DFT results

As measured, BAs (F-43m) has a smallest direct gap of 4.12 eV (zinc blende, 300 K, spectroscopic ellipsometry). PBE0 predicts that cubic BAs has a calculated min. direct gap of 4.864 eV.
PET-OMat-S (machine-learned potential) gives tetragonal Al₃AgPtCo [P4mm] (remark: without LO-TO splitting) a highest phonon wavenumber at q = 0 (without LO–TO splitting) of 350 cm^-1.
PET-OMAD-S (machine-learned potential) gives cubic Cd₃ZnSe₄ [P4̄3m] an isotropic shear modulus μ (Hill approximation) of 18.16 GPa, an isotropic Young's modulus in the Voigt–Reuss–Hill (VRH) scheme of 48.98 GPa, a largest normal-mode wavenumber at the simulation cell's Brillouin-zone center of 194.6 cm^-1, a formation energy referenced to the F4̄3m phases of ZnSe and CdSe of 7.345 meV per atom, a ν (Hill average) of 0.349 and a longitudinal sound velocity v_l (polycrystalline) of 3.734 km s⁻¹.
PBE+D4 gives rhombohedral InNaO₂ [R3̄m] an electron band mass of 0.27 m0.